Simulation summary

Within r²SCAN, CoIr2Zn in P4mm (remark: doubtful) is found to have a shear modulus (Hill average) of 111.7 GPa, a Young's modulus (Hill average) of 286.2 GPa, an elastic constant C11 of 418.8 GPa, an elastic constant C12 of 110.0 GPa, an elastic constant C13 of 182.6 GPa and an elastic constant C33 of 229.0 GPa.

C4H5N3O5 in P-1 (under biaxial strain of -0.75% in the (001) plane) was studied in r2SCAN+D3(BJ), where its volume equals 9.3 Å³/atom. Measurements on unstrained C4H5N3O5 (P-1) find a volume of 9.84 Å³/atom (170 K, diffraction).

Within HSE06, FeAl6Ge2 in P-62m is found to have a computed band gap of 0.00 eV.

Within r²SCAN, IrSi in P2_1/c ((001)-plane biaxial strain: +2.4%, cell clamped out of plane) is found to have a mean distance to the nearest neighbour of 2.411 Å, a shortest distance from Ir to its first shell of neighbours of 2.411 Å and a longest distance from Ir to its first shell of neighbours of 2.808 Å.